We ran r2SCAN on hexagonal Mo<sub>9</sub>Se<sub>11</sub> in P6<sub>3</sub>/m and found that its modulus of rigidity (G) is 16.3 GPa, its Young modulus is 42.6 GPa, its Poisson ratio (ν) is 0.31, its D<sub>calc</sub> is 5.96 g/cm³, its bulk modulus is 32.2 GPa and its Ranganathan–Ostoja-Starzewski anisotropy index is 1.7.
We ran r2SCAN on D022-scandium trialuminide and found that its modulus of rigidity (G) is 73.1 GPa, its Young modulus is 172 GPa, its Poisson ratio (ν) is 0.18, its D<sub>calc</sub> is 2.97 g/cm³, its bulk modulus is 89.5 GPa and its Ranganathan–Ostoja-Starzewski anisotropy index is 0.26. In experiments on ScAl3 (L1_2, Pm-3m), the Poisson's ratio is 0.22 (298 K) and the bulk modulus is 99 GPa (298 K). In experiments on ScAl3 (Pm-3m), the shear modulus is 68.4 GPa (polycrystal, ultrasonic pulse echo), the Young's modulus is 164.2 GPa (polycrystal, ultrasonic pulse echo) and the density is 3.032 g/cm³ (X-ray density).
When monoclinic TeO<sub>2</sub> (tellurium dioxide) in C2 is calculated with r2SCAN, the modulus of rigidity (G) is 15.2 GPa, the Young modulus is 38.8 GPa, the Poisson ratio (ν) is 0.28, the D<sub>calc</sub> is 5.55 g/cm³, the bulk modulus is 25.2 GPa and the Ranganathan–Ostoja-Starzewski anisotropy index is 5.2. Measurements on TeO2 (P41212) find a bulk modulus of 46 GPa. Measurements on TeO2 (amorphous) find a Young's modulus of 50.7 GPa (298 K, ultrasonic) and a Poisson's ratio of 0.233 (298 K, ultrasonic). Measurements on TeO2 (paratellurite, P41212) find a density of 6 g/cm³ (293 K). Measurements on TeO2 (tetragonal, P41212) find a shear modulus of 20.15 GPa (298 K, Hill average from single-crystal constants, ultrasonic pulse).
When rhombohedral ZrMn<sub>3</sub> in R-3m is calculated with r2SCAN, the modulus of rigidity (G) is 69.4 GPa, the Young modulus is 162 GPa, the Poisson ratio (ν) is 0.16, the D<sub>calc</sub> is 6.63 g/cm³, the bulk modulus is 80.1 GPa and the Ranganathan–Ostoja-Starzewski anisotropy index is 0.04.
We ran r2SCAN+rVV10 on monoclinic Cu<sub>2</sub>HgSiTe<sub>2</sub>Se<sub>2</sub> in C2 and found that its modulus of rigidity (G) is 24.2 GPa, its Young modulus is 64.4 GPa, its Poisson ratio (ν) is 0.33, its D<sub>calc</sub> is 6.44 g/cm³, its bulk modulus is 62.5 GPa and its Ranganathan–Ostoja-Starzewski anisotropy index is 0.94.
When triclinic CoRhF<sub>6</sub> in P-1 is calculated with r2SCAN+U, the modulus of rigidity (G) is 30.3 GPa, the Young modulus is 72.2 GPa, the Poisson ratio (ν) is 0.19, the D<sub>calc</sub> is 4.72 g/cm³, the bulk modulus is 36.0 GPa and the Ranganathan–Ostoja-Starzewski anisotropy index is 2.8.
We ran r2SCAN on orthorhombic HfTa<sub>2</sub>Si in Cmcm and found that its modulus of rigidity (G) is 92.5 GPa, its Young modulus is 238 GPa, its Poisson ratio (ν) is 0.28, its D<sub>calc</sub> is 13.2 g/cm³, its bulk modulus is 183 GPa and its Ranganathan–Ostoja-Starzewski anisotropy index is 0.24.
When orthorhombic Lu<sub>3</sub>Os in Pnma is calculated with r2SCAN, the modulus of rigidity (G) is 37.0 GPa, the Young modulus is 95.9 GPa, the Poisson ratio (ν) is 0.30, the D<sub>calc</sub> is 12.2 g/cm³, the bulk modulus is 78.3 GPa and the Ranganathan–Ostoja-Starzewski anisotropy index is 0.29.
We ran r2SCAN+rVV10 on rhombohedral Ce<sub>2</sub>(C<sub>3</sub>H<sub>2</sub>O<sub>6</sub>)<sub>3</sub>·6H<sub>2</sub>O in R32 and found that its modulus of rigidity (G) is 14.0 GPa, its Young modulus is 37.4 GPa, its Poisson ratio (ν) is 0.34, its D<sub>calc</sub> is 2.32 g/cm³, its bulk modulus is 37.4 GPa and its Ranganathan–Ostoja-Starzewski anisotropy index is 1.8.
When orthorhombic Zr<sub>2</sub>Ir<sub>3</sub>Al<sub>9</sub> in Cmcm is calculated with r2SCAN, the modulus of rigidity (G) is 110 GPa, the Young modulus is 267 GPa, the Poisson ratio (ν) is 0.22, the D<sub>calc</sub> is 7.54 g/cm³, the bulk modulus is 159 GPa and the Ranganathan–Ostoja-Starzewski anisotropy index is 0.01.
When rhombohedral Sc<sub>4</sub>Cu<sub>2</sub>AgZn in R-3m is calculated with r2SCAN, the modulus of rigidity (G) is 41.1 GPa, the Young modulus is 107 GPa, the Poisson ratio (ν) is 0.30, the D<sub>calc</sub> is 5.50 g/cm³, the bulk modulus is 90.0 GPa and the Ranganathan–Ostoja-Starzewski anisotropy index is 0.58.
When infinite-layer CaCuO<sub>2</sub> is calculated with r2SCAN, the modulus of rigidity (G) is 75.2 GPa, the Young modulus is 191 GPa, the Poisson ratio (ν) is 0.27, the D<sub>calc</sub> is 4.84 g/cm³, the bulk modulus is 128 GPa and the Ranganathan–Ostoja-Starzewski anisotropy index is 1.9. Experimentally, it has a bulk modulus of 96 GPa.